{"compound": "NaMnCl3 (sodium manganese trichloride)", "space_group": "R-3", "method": "SCAN", "effective mass of electrons [m0]": 4.45}
{"compound": "SrLaGaO4 (strontium lanthanum gallate)", "space_group": "I4mm", "method": "HSE06", "calculated band gap [eV]": 4.82}
{"compound": "Cd1 Cl6 V2", "space_group": "C2/m", "method": "PBEsol+DMFT", "remark": "not the ground state", "calculated band gap [eV]": 3.02}
{"compound": "wolframite-type MgMoO4", "space_group": "P2/c", "method": "r2SCAN", "remark": "doubtful", "direction-averaged hole mass m_h (harmonic mean) [m0]": 2.949}
{"compound": "F6 Mg1 Mo1", "space_group": "R-3", "system": "Mg_{Mo}^× center, cell size N_atoms = 32", "method": "PBEsol", "electronic DOS in a window of about ±0.4 eV centered on the Fermi energy [states/eV per atom]": 0.331, "electron spin polarization in an energy window around E_F [%]": 98.61, "cell spin magnetic moment [Bohr magnetons]": 4, "maximum spin magnetic moment on a single atom [Bohr magnetons]": 0.796}
{"compound": "Ru1 Sn2", "space_group": "I4/mcm", "experiment": "a = 6.389, c = 5.693 Å (diffraction)", "method": "r2SCAN", "unit-cell parameter a [Å]": 6.381, "lattice parameter c [Å]": 5.767}
{"compound": "CuZn3Ga", "space_group": "Cmcm", "method": "r²SCAN+D3(BJ)-ATM", "remark": "doubtful: it includes the strain energy of another functional's geometry", "ΔE_f [eV atom⁻¹]": -0.02}
{"compound": "Cd1 Hg1 Se4 Zn2", "space_group": "Pm", "method": "PBEsol", "volume per atom [A^3/atom]": 25.3}
{"compound": "wolframite-type scandium niobate", "system": "Ba_{Sc} center, 1 in every 4 substituted", "method": "PBEsol", "ΔE_sub [eV]": 5.03}
{"compound": "Ag3 Ca1 Ga2", "space_group": "P6/mmm", "system": "Ga_{Ag}^× center, cell size N_atoms = 36", "method": "N12", "electronic DOS in a window of about ±0.4 eV centered on the Fermi energy [states/eV per atom]": 0.402}
{"compound": "PbS", "space_group": "P63/mmc", "system": "(11-20) surface, 4.1 Å film", "experiment": "bulk PbS (Fm-3m): band gap = 0.42 eV (300 K)", "method": "HSE06", "calculated band gap [eV]": 2.11}
{"compound": "Al1 Mo2 Ti1", "space_group": "F-43m", "method": "EAM (force field)", "compression modulus [GPa]": 137}
{"compound": "Hf2ZrIr9", "space_group": "P4/mmm", "system": "Pd substituting for Ir (site 3 of 4), 5.56% Pd", "method": "HSE06", "electronic DOS in a window of about ±0.4 eV centered on the Fermi energy [states/eV per atom]": 0.480}
{"compound": "C4 Hf1 Ta4 V1", "space_group": "P2/m", "system": "S_{C} center (next to 2 Hf, 3 Ta and 1 V), 1 in every 16 substituted", "method": "SevenNet-0 (machine-learned potential)", "ΔE_sub [eV]": 0.10}
{"compound": "Ag1 Ir1 Mo1 W1", "system": "(001)-oriented film, film thickness ~10 Å, plane indexed on the ordered lattice", "method": "r2SCAN", "work function φ [eV]": 4.21}
{"compound": "Ni6 Rh3 Ta1 V2", "space_group": "C2/m", "method": "PET-OMat-S (machine-learned potential)", "isotropic aggregate V_S [km/s]": 3.198, "θ_D from the mean sound velocity [K]": 458.0}
{"compound": "Al1 In2 Zr3(110) slab", "space_group": "P4/mmm", "system": "6.5 Å thick layer", "method": "BEEF-vdW", "remark": "doubtful: it includes the strain energy of another functional's geometry", "γ_surf [J m⁻²]": 1.40}
{"compound": "Au4Cu2LiZn2", "space_group": "C2/m", "method": "r2SCAN", "calculated band gap [eV]": 0.00}
{"compound": "Ag1 Pd3 Se6", "space_group": "R3", "system": "Te_{Se} center (site 1 of 2), 1 in every 24 substituted", "method": "HSE12", "remark": "doubtful", "electronic DOS in a window of about ±0.4 eV centered on the Fermi energy [states/eV per atom]": 0.296}
{"compound": "Fe1 Ni1 O6 Ti2", "space_group": "R3", "method": "r2SCAN", "net magnetic moment μ [μB/atom]": 0.60}
{"compound": "Ag5 Al2 Cu1 Ni2", "space_group": "Pm", "method": "PBEsol", "net magnetic moment μ [μB/atom]": 0.06}
{"compound": "C4 Mo1 Ta2 W1", "space_group": "P3m1", "system": "Hf_{Ta} center (site 1 of 2), 1 in every 8 substituted", "method": "HSE06", "ΔE_sub [eV]": 0.79}
{"compound": "SrPd2Sb", "space_group": "Pnma", "method": "PET-MAD-S 1.6 (machine-learned potential)", "ΔE_f [eV atom⁻¹]": -0.84}
{"compound": "MgHf3N", "space_group": "Cmcm", "system": "(110) surface, 9.4 Å film", "method": "r2SCAN", "electronic DOS in a window of about ±0.2 eV centered on the Fermi energy [states/eV per atom]": 0.812}
{"compound": "1T-tin diselenide", "system": "Rh_{Sn} center, 1 in every 9 substituted", "method": "rVV10", "ΔE_sub [eV]": -0.39}
{"compound": "LaZrNbN3", "space_group": "P21/m", "system": "(010) surface, 9.9 Å film", "method": "HSE06", "electronic DOS in a window of about ±0.2 eV centered on the Fermi energy [states/eV per atom]": 0.299}
{"compound": "Be1 Cd1 S1 Se1(11-20) slab", "space_group": "P3m1", "system": "5.7 Å thick layer", "method": "PET-OMAD-S (machine-learned potential)", "γ_surf [J m⁻²]": 0.18}
{"compound": "Al2 Au8 Mg1", "space_group": "P-1", "system": "V_{Au}^× center (13-fold site), relative to the pure elements, supercell of 33 atoms", "method": "r²SCAN+SOC", "remark": "doubtful: it includes the strain energy of another functional's geometry", "ΔE_f [eV]": 0.57}
{"compound": "Ag3 Bi1 Se4", "space_group": "P-43m", "method": "PET-OMAD-S (machine-learned potential)", "volume per atom [A^3/atom]": 27.3}
{"compound": "Au1 Mn1 Pd14", "space_group": "P4/mmm", "system": "Cd_{Pd} center (site 3 of 5), 1 in every 28 substituted", "method": "r2SCAN", "remark": "doubtful", "cell spin magnetic moment [Bohr magnetons]": 16.11}
{"compound": "AgCu6", "space_group": "Immm", "system": "(100) surface, 3.9 Å film", "method": "HSE06", "remark": "doubtful: it includes the strain energy of another functional's geometry", "γ_surf [J m⁻²]": 1.34}
{"compound": "Pd2 Se3 Tl1", "space_group": "P-3m1", "system": "Ge_{Tl} center, 1 in every 6 substituted", "method": "MACE-MPA-0+D3(BJ) (machine-learned potential)", "ΔE_sub [eV]": 0.74}